formula, symmetry, case, experiment, functional, remark, result
TiSeTe, R3m, -, -, DFT-PBEsol, doubtful: it includes the strain energy of another functional's geometry, formation energy from the elements -0.81 eV/atom
Hf3GeO8, Pmm2, under 3 GPa pressure, -, DFT-PBEsol, -, electron band mass 0.45 mₑ
PtNiGe2, Pmn2_1, +1% biaxial (001) strain at constant perpendicular cell length, -, DFT-PBEsol, -, computed electronic band gap 0.00 eV
YNiAl, P-62m, -, -, SevenNet-l3i5 (machine-learned potential), -, cell volume per atom 18.2 Å^3/atom
TiTaRu2, P4/mmm, -, -, DFT-PBE, -, formation energy from the elements -0.55 eV/atom
RuVO4, P2_1/c, using the RuNbO4 cell parameters, -, LAK, -, total magnetic moment per atom 0.50 μB/atom
Au2CdSiS4, I-42m, under 4 GPa pressure, -, SCAN, -, computed electronic band gap 0.49 eV
Sc2O3 (scandium oxide), R-3c, +1% uniaxial deformation along [0001], unstrained Sc2O3 (Ia-3): volume 11.92 Å³/atom (diffraction), rigid-ion Morse (force field), -, cell volume per atom 11.8 Å^3/atom
CoAl3, R-3m, -, -, MACE-MPA-0 (machine-learned potential), -, elastic tensor component C44 41.81 GPa; Hill-averaged Poisson ratio 0.311; longitudinal acoustic velocity (polycrystalline average) 6.110 km s⁻¹; polycrystalline transverse sound velocity 3.201 km s⁻¹; θD^el 440.6 K
sylvanite (AuAgTe4), -, -, -, DFT-PBEsol, -, lowest zone-centre optic mode frequency (negative when imaginary) 47.49 1/cm
Hf2Sn2SeS7, P1, +1.5% equibiaxial strain in (001), -, DFT-PBE, doubtful: the gap is so narrow that the bands may be inverted, electron band mass 0.45 mₑ
In2GeGa2Te5, R3m, -0.5% equibiaxial strain in (0001), -, PET-OMat-S (machine-learned potential), -, cell volume per atom 28.2 Å^3/atom
Cd5SSe4, R3m, -, -, PET-OMat-S (machine-learned potential), without LO-TO splitting, maximum zone-center phonon frequency (no LO-TO splitting) 258 1/cm
AlSn, P-6m2, -3% uniaxial strain along [0001], -, DFT (LDA), -, lowest zone-centre optic mode frequency (negative when imaginary) 128.2 1/cm
HfZr2GeO8, C222, -, -, SevenNet-0 (machine-learned potential), -, formation energy from the elements -2.93 eV/atom
ScGeSbTe4, R3m, +1% equibiaxial strain in (0001), -, r2SCAN+rVV10, -, lattice strain perpendicular to the (0001) planes -1.022 %
SrGeMoO6, P312, -2.25% equibiaxial strain in (11-20), -, HSE06@PBE, -, computed electronic band gap 3.66 eV
Ga2PAs, R3m, using the In2PAs cell parameters, -, GFN1-xTB (tight binding), without LO-TO splitting, maximum zone-center phonon frequency (no LO-TO splitting) 235 1/cm
RuCo2Si6, Immm, -, -, DFT-PBE, -, density of states within about 0.2 eV of the Fermi energy 0.438 states/eV per atom
B3 aluminum antimonide, -, -, "formation enthalpy -50.2 kJ/mol (zincblende, 300 K)", PBEsol+D3(BJ), -, formation energy from the elements -0.04 eV/atom
In3GaP4, P-43m, -, "In0.75Ga0.25P (P63mc): band gap 1.6 eV (nanostructure, 10 K, photoluminescence assigned to band-to-band emission)", GLLB-SC, -, computed minimum vertical band gap 1.714 eV
TlMnF3 (thallium manganese fluoride), Pm-3m, "+2.25% uniaxial deformation along [001], cell otherwise fixed", -, DFT-PBE, -, total magnetic moment per atom 0.00 μB/atom
Ca2ScNbO6, Pmm2, -, -, MACE-MPA-0 (machine-learned potential), -, cell volume per atom 13.9 Å^3/atom
Fe2Si (diiron silicide), P6_3/mmc, under 3 GPa pressure, -, DFT-PBEsol, -, density of states within about 0.2 eV of the Fermi energy 0.992 states/eV per atom; near-EF spin polarization -37.67 %; max. atomic spin moment ms 2.013 μ_B
Co3GeSi2, Cmmm, -2% equibiaxial strain in (010), -, DFT-PBEsol, -, computed electronic band gap 0.00 eV
NbTiN2, P4/mmm, -, -, DFT-r2SCAN, -, cell volume per atom 10.2 Å^3/atom
L10 FeNi, -, -2% equibiaxial strain in (001), "unstrained Fe0.5Ni0.5 (alloy, Fm-3m): saturation moment per atom 1.69 μB (experimental value quoted from Swartzendruber et al.)", PW91, -, total magnetic moment per atom 1.52 μB/atom
hexagonal molybdenum phosphide, -, +3.6% equibiaxial strain in (0001), -, PET-MAD-S 1.6 (machine-learned potential), -, ΔE vs. the undeformed cell 39.28 meV atom⁻¹; mean biaxial stress (tension positive) 11.58 GPa
CrVS4, P-6m2, -1.5% biaxial strain in the (0001) plane, -, DFT (LDA), -, density of states within about 0.2 eV of the Fermi energy 0.476 states/eV per atom; max. atomic spin moment ms 0.000 μ_B; ΔE vs. the undeformed cell 5.706 meV atom⁻¹; mean biaxial stress (tension positive) -4.126 GPa
zinc aluminate spinel, -, -, -, WC, -, computed minimum vertical band gap 3.906 eV
V2O5 (vanadium pentoxide), I4/mmm, -, V2O5 (Pmmn): density 3.357 g/cm³, DFT-PBEsol, -, crystallographic density Dx 2.836 g/cm3; mean nearest-neighbour (NN) spacing 1.776 Å; unit cell dimension a 4.934 Å; lattice parameter c 8.749 Å; average nearest-neighbor distance at the 5-coordinate V site 1.789 Å
Ge2Si3C3Sn2, R3m, +2% equibiaxial strain in (0001), -, PET-OMat-S (machine-learned potential), -, ΔE vs. the undeformed cell 8.781 meV atom⁻¹; mean biaxial stress (tension positive) 3.957 GPa